DFT results

optB88-vdW run on tin cadmium selenide Sn5CdSe6 (C2/m) (remark: doubtful: it includes the strain energy of another functional's geometry) finished: E_f = -0.49 eV per atom
SevenNet-0 (machine-learned potential) run on zirconium nitride Zr2N (P42/mnm) finished: E_f = -1.23 eV per atom
rVV10 run on InCaSCl (R3m) finished: volume per atom = 27.9 A^3/atom
HSE06+D3(BJ) run on Zr6SeS3 (Amm2) finished: enthalpy of mixing ΔH_mix from the I4/mmm end members Zr3Se2 and Zr3S2 = 13.39 meV atom⁻¹
PET-OMat-S (machine-learned potential) run on nickel gold telluride NiAuTe (F-43m) finished: longitudinal sound velocity vl (polycrystalline) = 3.140 km s⁻¹, polycrystalline transverse sound velocity = 0.838 km s⁻¹, elastic-constant Debye temperature TD = 105.8 K
N12 run on rubidium potassium lanthanum bromide RbK2LaBr6 (R3) finished: lowest zone-center optical phonon frequency (negative if imaginary) = 40.42 1/cm, ε∞ (isotropic average) = 2.565, direction-averaged n(0) = 1.601, extraordinary minus ordinary refractive index = -0.003
r2SCAN run on In2CuAsSe2 (I-4m2), biaxially strained by -3% in the (001) plane finished: strain-induced change in total energy = 10.71 meV atom⁻¹, average in-plane stress (tensile positive) = -2.280 GPa
r2SCAN run on intermetallic Pd3Au (I4/mmm), biaxially strained by -1.5% in the (100) plane finished: density of states N(E) averaged over approximately EF ± 0.2 eV = 1.460 states/eV per atom, ⟨vF⟩ = 2.483 10⁵ m/s, strain-induced change in total energy = 2.093 meV atom⁻¹, average in-plane stress (tensile positive) = -1.600 GPa
optB88-vdW run on Sn3S2Se (Immm) finished: E_f = -0.61 eV per atom
LDA run on C5P4 (R3c), at 0.5 GPa finished: calculated band gap Eg = 2.35 eV
PBEsol run on ordered YSn0.25Ge0.75 (Cm) finished: E_f = -0.92 eV per atom
PET-MAD-S 1.6 (machine-learned potential) run on VTiCSi (Pmm2) finished: volume per atom = 12.7 A^3/atom
r2SCAN+SOC run on lutetium indium fluoride LuInF4 (C2/c) (remark: doubtful: it includes the strain energy of another functional's geometry) finished: E_f = -3.47 eV per atom
PBEsol run on BiSrAsO6 (P312) finished: volume per atom = 14.2 A^3/atom
HSE06 run on Cu2In (Cmcm) (remark: without LO-TO splitting) finished: highest phonon wavenumber at q = 0 (without LO–TO splitting) = 202 1/cm
LDA run on AgAcOSe (P4/nmm) (remark: doubtful) finished: ε∞ (isotropic average) = 7.823, direction-averaged n(0) = 2.797
PET-MAD-S 1.6 (machine-learned potential) run on vacancy-ordered double perovskite cesium hexachlorotellurate finished: volume per atom = 32.6 A^3/atom; vs measured: volume = 31.65 Å³/atom (diffraction)
BEEF-vdW run on lanthanum gallium lead germanide La4Ga2Pb3Ge3 (C2) (remark: doubtful: it includes the strain energy of another functional's geometry) finished: E_f = -0.47 eV per atom
PBEsol run on intermetallic NiAg3 (Pmmm) finished: volume per atom = 15.1 A^3/atom
GW (G₀W₀@HSE06) run on CaSr3S4 (P4/mmm) finished: calculated band gap Eg = 4.43 eV
MACE-MPA-0 (machine-learned potential) run on beryllium mercury manganese telluride BeHgMnTe3 (Imm2) (remark: not the ground state) finished: VRH shear modulus G = 16.45 GPa, polycrystalline Young's modulus (Hill) = 43.65 GPa, Poisson's ratio (Voigt–Reuss–Hill average) = 0.327, longitudinal sound velocity vl (polycrystalline) = 3.301 km s⁻¹, polycrystalline transverse sound velocity = 1.673 km s⁻¹, elastic-constant Debye temperature TD = 178.7 K
rVV10 run on TaHf2Se4Te2 (P3m1), uniaxially strained by -1% along [1-100] finished: lowest zone-center optical phonon frequency (negative if imaginary) = 17.88 1/cm
WC run on potassium yttrium sulfide KYS2 (R-3m), biaxially strained by +1% in the (11-20) plane finished: lowest zone-center optical phonon frequency (negative if imaginary) = 101.3 1/cm
rev-vdW-DF2 run on K3LuBr6 (C2/m) (remark: doubtful) finished: orientationally averaged effective hole mass (harmonic average) = 4.433 mₑ
LDA run on Sb2S2Te (R3m) finished: volume per atom = 25.2 A^3/atom
PBEsol run on intermetallic TiAu2Cu (P4mm) finished: C33 = 202.1 GPa, C44 = 67.52 GPa, maximum spin magnetic moment on a single atom = 0.417 Bohr magnetons, intraband plasma frequency ωp (isotropic average) = 3.276 eV, basal-plane Drude plasma energy ħω_p = 3.301 eV, free-carrier plasma energy in the c direction = 3.226 eV
HSE06 run on calcium hafnium zirconium nitride Ca3Hf2ZrN6 (C2/m) finished: density ρ = 6.916 g/cm^3, average nearest-neighbor distance = 2.297 Å, cell length a = 5.691 Å, lattice parameter b = 9.857 Å, c-axis length = 5.899 Å, conventional-cell β = 108.8 deg
PBEsol run on cadmium zinc sulfide CdZn5S6 (Pmm2) finished: volume per atom = 20.0 A^3/atom
r2SCAN run on Zn3TeS2 (I212121) finished: CBM effective mass = 0.15 mₑ
LDA run on ordered Si0.5Ge0.5 (P-3m1) (remark: doubtful: the gap is so narrow that the bands may be crossed or inverted) finished: calculated minimum vertical band gap = 0.071 eV
HISS run on ZnSrSO5 (C2/c) finished: CBM effective mass = 0.41 mₑ
PBEsol run on intermetallic Ir2Co4AlGa5 (I4/mmm) finished: density of states N(E) averaged over approximately EF ± 0.4 eV = 0.451 states/eV per atom, electron spin polarization in an energy window around EF = 10.22 %, VRH shear modulus G = 92.45 GPa, polycrystalline Young's modulus (Hill) = 242.3 GPa, highest zone-center phonon frequency of the computed cell = 348.2 1/cm, maximum spin magnetic moment on a single atom = 0.276 Bohr magnetons